Calculated properties

At the DFT (r2SCAN) level, tetragonal Ba3HfO5 (barium hafnium oxide) (space group No. 130) shows a volume of 19.6 Å³ per atom. In the lab, Ca2Hf7O16 (R-3) shows a volume of 12.21 Å³/atom (diffraction). At the DFT (r2SCAN) level, trigonal Ca2Hf7O16 (calcium hafnium oxide) (space group No. 163) shows a volume of 12.2 Å³ per atom. According to hybrid DFT (HSE06), BaSr3Ti2O8 (space group P4mm) has a volume of 13.9 Å³ per atom. At the hybrid DFT (HSE06) level, triclinic Al7RhO12 (aluminum rhodium oxide) (space group No. 2) shows a volume of 9.6 Å³ per atom.